Calculated properties

* ScAl3O6 (R3), Zr substituting for Sc, 1 in 4: PBE total magnetization of the cell 1 Bohr magnetons
* trigonal SnGe2SeTe2 (P3m1, trigonal), (11-20) facet, 6.3 Å film: PBE mean distance to the closest neighbouring atom 2.677 Å, separation of the film's two opposite outermost atomic planes 4.214 Å, minimum atomic pair distance r_min 2.565 Å
* rhombohedral ZnMgGe2O6 (R3, rhombohedral): PBEsol CBM effective mass 0.28 mₑ
* SnGe2Si3P6, sheet: PBEsol enthalpy of mixing from the two-dimensional end members GeSiP2 and SnSiP2 of the same structure type 7.263 meV per atom
* rhombohedral In3AlS6 (R3, rhombohedral), H_{i}^{0}, 30-atom cell: PBEsol maximum host-atom displacement 0.253 Å
* orthorhombic Pt4Pd2Ge3 (Amm2, orthorhombic): PET-MAD-S 1.6 (machine-learned potential) formation energy -0.43 eV atom⁻¹
* TaTiC2 (P4/mmm): PBEsol formation energy -0.86 eV atom⁻¹
* rhombohedral InAgAsI (R3m, rhombohedral), (11-20) facet, 4.3 Å film: LDA surface energy γ 0.36 J m-2
* InS (P63/mmc), sheet, 4 layers: optB86b-vdW CBM depth below vacuum 5.00 eV
* In5P3Sb2 (Imm2), (100) surface, 8.6 Å film: r²SCAN+D3(BJ) CBM depth below vacuum 3.79 eV
* Pu2C3-type La2C3, Vac_{C}^{0}, 40-atom cell, La-rich: r²SCAN+D3(BJ) E_form 0.40 eV
* 2H-WTe2 (P63/mmc, hexagonal): LDA (VWN) theoretical bandgap energy 0.76 eV [observed: WTe2 (1T' monolayer, Pmn21): band gap 0.06 eV (monolayer, film, doped, ARPES)]
* trigonal C2As2Te (P-3m1, trigonal): PBE+D3(BJ) theoretical bandgap energy 0.00 eV
* beta-Si3N4, Sn_{Si}, 1 in 12: PBE unit-cell edge length a 7.760 Å, lattice constant c 2.970 Å, average nearest-neighbor distance at the 4-coordinate dopant site 1.986 Å, atomic volume change ΔΩ/Ω_0 4.226 %
* HfZrO4 (P-4m2), neutral Zr vacancy, 24-atom cell: PBEsol (remark: doubtful) highest spin magnetic moment among all atomic sites 0.607 Bohr magnetons
* orthorhombic Zn2MgO3 (Imm2, orthorhombic), (010) facet, 4.8 Å film: PBEsol CBM depth below vacuum 4.03 eV
* tetragonal AlWAs (I4mm, tetragonal), (110) facet, 9.3 Å film: PET-OMat-S (machine-learned potential) surface energy γ 1.53 J m-2
* orthorhombic PbSe (Cmcm, orthorhombic), As_{Se}, 1 in 12: LDA (remark: doubtful) total magnetization of the cell 0.124 Bohr magnetons, highest spin magnetic moment among all atomic sites 0.042 Bohr magnetons
* trigonal ZnSnPbSe3 (P3m1, trigonal), Vac_{Se}^{0} (next to 3 Pb and 3 Sn), 24-atom cell, from the pure elements: RPBE (remark: doubtful: it includes the strain energy of another functional's geometry) E_form 1.48 eV
* GaInSe2, isolated sheet: PBE CBM depth below vacuum 4.35 eV
* cubic NiSiAs (F-43m, cubic): PBEsol DOS near E_F (about ±0.4 eV) 0.538 states/eV per atom
* WSi2 (Immm), neutral C interstitial, under -0.5% of biaxial strain in the (100) plane, 27-atom cell, Si-rich: PBEsol E_form 4.68 eV
* SnO2, (001)-oriented film, about 8 Å thick, with V for the outermost Sn: PBE CBM depth below vacuum 4.65 eV
* Ba3SrSi8 (R32): PBE polycrystalline shear wave velocity 2.911 km/s, Debye temperature from elastic constants 328.4 K
* FeB-type TiSi (Pnma), (100) surface, 6.5 Å film: PBE (remark: doubtful: it includes the strain energy of another functional's geometry) surface energy γ 2.34 J m-2
* monoclinic Ge3Si (Cm, monoclinic), Vac_{Ge}^{0} (site 6 of 9), 36-atom cell, Ge-rich: LDA (remark: doubtful: it includes the strain energy of another functional's geometry) E_form 2.30 eV
* rhombohedral GaInO3 (R-3, rhombohedral), Vac_{O}^{0}, 40-atom cell: PBE average outward relaxation of the first-neighbor shell around the defect -0.040 Å, maximum host-atom displacement 0.458 Å
* HfZrTi2O8 (Pm), Sb substituting for Ti (site 2 of 2), 1 in 4: PW91 theoretical widest DOS gap near the Fermi level E_F 1.990 eV
* HfMoN2 (P-6m2): vdW-DF-C09 (remark: doubtful: it includes the strain energy of another functional's geometry) formation energy -1.30 eV atom⁻¹
* Ga2Al2N3As (Pm): rSCAN DOS near E_F (about ±0.4 eV) 0.046 states/eV per atom
* Au, (111)-oriented film, about 12 Å thick: PBE DOS near E_F (about ±0.2 eV) 0.304 states/eV per atom
* LiAuF6 (R-3): HSE06@PBE theoretical bandgap energy 4.34 eV